TlBi2 (P6/mmm): calculated and measured properties

Electron-phonon coupling
- experiment: 1.63 (tunnelling, quoted from Dynes)
- calculated, PBEsol + spin-orbit coupling: 1.56
- calculated, linear response in PBEsol: 1.15

Superconducting temperature
- experiment: 6.2 K (by resistivity, magnetisation and heat capacity, on a polycrystal)
- experiment: 6.4 K
- calculated, anisotropic Eliashberg theory in PBEsol: 4.7 K
- calculated, PBEsol + spin-orbit coupling, by Allen and Dynes formula: 5.7 K
- calculated, isotropic Eliashberg theory in PBEsol: 4.5 K
- calculated, PBEsol + spin-orbit coupling: 5.5 K
- calculated, PBEsol + spin-orbit coupling, by McMillan's formula: 5.1 K

Lattice constant a
- experiment: 5.68 Å (hexagonal AlB2-type, powder XRD)
- calculated, r²SCAN: 5.694 Å
- calculated, GGA-PBE: 5.739 Å
- calculated, GGA-PBEsol: 5.591 Å